{"formula": "Co3InSn2", "sg": "P6/mmm", "xc": "GGA-PBEsol", "remark": "the magnetic order is undecided", "largest atomic magnetic moment [Bohr magnetons]": 0.30, "μ_0M [T]": 0.10, "Fermi-level spin polarization magnitude [%]": 64, "magnetic energy difference ΔE = E_other − E_FM (lowest-energy other order) [meV per magnetic atom]": 0.0}
{"formula": "MnFe2B4", "sg": "Immm", "xc": "r²SCAN", "largest atomic magnetic moment [Bohr magnetons]": 2.42, "μ_0M [T]": 0.00, "Fermi-level spin polarization magnitude [%]": 0.00, "magnetic energy difference ΔE = E_other − E_FM (lowest-energy other order) [meV per magnetic atom]": -34}
{"formula": "Cu2Mg3O2(AsO4)2", "sg": "P-1", "xc": "r²SCAN+U", "largest atomic magnetic moment [Bohr magnetons]": 0.68, "μ_0M [T]": 0.00, "magnetic energy difference ΔE = E_other − E_FM (lowest-energy other order) [meV per magnetic atom]": -2.1}
{"formula": "tetragonal Ba2Cu2LaO8Ta", "sg": "No. 123", "xc": "r²SCAN", "largest atomic magnetic moment [Bohr magnetons]": 0.51, "μ_0M [T]": 0.00, "magnetic energy difference ΔE = E_other − E_FM (lowest-energy other order) [meV per magnetic atom]": -74}
{"formula": "triclinic Cu3Nb2O8", "sg": "No. 2", "xc": "HSE", "largest atomic magnetic moment [Bohr magnetons]": 0.75, "μ_0M [T]": 0.00, "magnetic energy difference ΔE = E_other − E_FM (lowest-energy other order) [meV per magnetic atom]": -4, "measured": "ordered moment 0.69 μB (triclinic, polar helicoidal magnetic phase, powder, for Cu, 1.6 K)"}
{"formula": "orthorhombic Cd9Nd11Rh4", "sg": "No. 65", "xc": "r²SCAN", "remark": "4f moments left out; the magnetic order is undecided", "largest atomic magnetic moment [Bohr magnetons]": 0.14, "μ_0M [T]": 0.02, "Fermi-level spin polarization magnitude [%]": 3, "magnetic energy difference ΔE = E_other − E_FM (lowest-energy other order) [meV per magnetic atom]": -1}
{"formula": "tetragonal Fe5Ir3", "sg": "No. 123", "xc": "r²SCAN", "largest atomic magnetic moment [Bohr magnetons]": 3.29, "μ_0M [T]": 2.04, "Fermi-level spin polarization magnitude [%]": 33, "magnetic energy difference ΔE = E_other − E_FM (lowest-energy other order) [meV per magnetic atom]": 31}
{"formula": "trigonal Mn4O9Ta2", "sg": "No. 165", "xc": "r²SCAN", "largest atomic magnetic moment [Bohr magnetons]": 4.14, "μ_0M [T]": 0.00, "magnetic energy difference ΔE = E_other − E_FM (lowest-energy other order) [meV per magnetic atom]": -65, "measured": "ordered moment 4.8 μB (trigonal corundum-derived, for Mn, 1 K, powder neutron diffraction)"}
{"formula": "half-Heusler FeNiSb", "xc": "r²SCAN", "largest atomic magnetic moment [Bohr magnetons]": 3.31, "μ_0M [T]": 0.00, "Fermi-level spin polarization magnitude [%]": 0.00, "magnetic energy difference ΔE = E_other − E_FM (lowest-energy other order) [meV per magnetic atom]": -108, "measured": "saturation moment per atom 0.787 μB (C1_b half-Heusler)"}
{"formula": "PrCoGe", "sg": "P4/nmm", "xc": "r²SCAN", "remark": "4f moments left out", "largest atomic magnetic moment [Bohr magnetons]": 1.51, "μ_0M [T]": 0.00, "Fermi-level spin polarization magnitude [%]": 0.00}
{"formula": "orthorhombic GeNi2O4", "sg": "No. 62", "xc": "r²SCAN+U", "largest atomic magnetic moment [Bohr magnetons]": 1.71, "μ_0M [T]": 0.00, "magnetic energy difference ΔE = E_other − E_FM (lowest-energy other order) [meV per magnetic atom]": -10, "measured": "GeNi2O4 (spinel, Fd-3m): ordered moment 2.2 μB (for Ni, neutron diffraction)"}
{"formula": "Gd2MoO6", "sg": "C2/c", "xc": "r²SCAN+U", "remark": "the magnetic order is undecided", "largest atomic magnetic moment [Bohr magnetons]": 6.84, "μ_0M [T]": 0.00, "magnetic energy difference ΔE = E_other − E_FM (lowest-energy other order) [meV per magnetic atom]": -2}
{"formula": "ScCrO3", "sg": "R3c", "xc": "r²SCAN+U", "largest atomic magnetic moment [Bohr magnetons]": 2.39, "μ_0M [T]": 0.00, "magnetic energy difference ΔE = E_other − E_FM (lowest-energy other order) [meV per magnetic atom]": -3, "measured": "ScCrO3 (Pnma): ordered moment 2.7 μB (for Cr, 1.5 K, neutron powder diffraction)"}
{"formula": "Mg2V3O8", "sg": "P63mc", "xc": "r²SCAN+U", "remark": "the magnetic order is undecided", "largest atomic magnetic moment [Bohr magnetons]": 0.81, "μ_0M [T]": 0.26, "magnetic energy difference ΔE = E_other − E_FM (lowest-energy other order) [meV per magnetic atom]": 0.0}
{"formula": "Chevrel-phase Mo6PbS8", "xc": "r²SCAN", "remark": "the magnetic order is undecided", "largest atomic magnetic moment [Bohr magnetons]": 0.12, "μ_0M [T]": 0.06, "Fermi-level spin polarization magnitude [%]": 11, "magnetic energy difference ΔE = E_other − E_FM (lowest-energy other order) [meV per magnetic atom]": 1}
{"formula": "Ba2CuTeO6", "sg": "C2/m", "xc": "r²SCAN+U", "largest atomic magnetic moment [Bohr magnetons]": 0.69, "μ_0M [T]": 0.00, "magnetic energy difference ΔE = E_other − E_FM (lowest-energy other order) [meV per magnetic atom]": -12}
{"formula": "trigonal C2Ga2TaV3", "sg": "No. 156", "xc": "r²SCAN", "remark": "the magnetic order is undecided", "largest atomic magnetic moment [Bohr magnetons]": 0.20, "μ_0M [T]": 0.03, "Fermi-level spin polarization magnitude [%]": 1, "magnetic energy difference ΔE = E_other − E_FM (lowest-energy other order) [meV per magnetic atom]": 1}
{"formula": "orthorhombic MgMnO4", "sg": "No. 63", "xc": "r²SCAN+U", "largest atomic magnetic moment [Bohr magnetons]": 0.96, "μ_0M [T]": 0.16, "Fermi-level spin polarization magnitude [%]": 100, "magnetic energy difference ΔE = E_other − E_FM (lowest-energy other order) [meV per magnetic atom]": 15}
{"formula": "rhombohedral Gd4S3Si", "sg": "No. 166", "xc": "r²SCAN", "largest atomic magnetic moment [Bohr magnetons]": 7.05, "μ_0M [T]": 0.00, "Fermi-level spin polarization magnitude [%]": 0.00, "magnetic energy difference ΔE = E_other − E_FM (lowest-energy other order) [meV per magnetic atom]": -31}
{"formula": "tetragonal Fe2Ir", "sg": "No. 139", "xc": "r²SCAN", "largest atomic magnetic moment [Bohr magnetons]": 3.13, "μ_0M [T]": 2.08, "Fermi-level spin polarization magnitude [%]": 40, "magnetic energy difference ΔE = E_other − E_FM (lowest-energy other order) [meV per magnetic atom]": 91}
{"formula": "Fe5Al8", "sg": "I-43m", "xc": "r²SCAN", "largest atomic magnetic moment [Bohr magnetons]": 2.39, "μ_0M [T]": 0.00, "Fermi-level spin polarization magnitude [%]": 0.00, "magnetic energy difference ΔE = E_other − E_FM (lowest-energy other order) [meV per magnetic atom]": -31}
{"formula": "monoclinic Fe5O7", "sg": "No. 8", "xc": "r²SCAN+U", "largest atomic magnetic moment [Bohr magnetons]": 3.92, "μ_0M [T]": 0.40, "magnetic energy difference ΔE = E_other − E_FM (lowest-energy other order) [meV per magnetic atom]": -116}
{"formula": "trigonal Cl6InV2", "sg": "No. 162", "xc": "r²SCAN", "remark": "the magnetic order is undecided", "largest atomic magnetic moment [Bohr magnetons]": 2.17, "μ_0M [T]": 0.25, "magnetic energy difference ΔE = E_other − E_FM (lowest-energy other order) [meV per magnetic atom]": 1}
{"formula": "cubic Fe2Ga3Si", "sg": "No. 227", "xc": "r²SCAN", "largest atomic magnetic moment [Bohr magnetons]": 1.46, "μ_0M [T]": 0.00, "Fermi-level spin polarization magnitude [%]": 0.00, "magnetic energy difference ΔE = E_other − E_FM (lowest-energy other order) [meV per magnetic atom]": -47}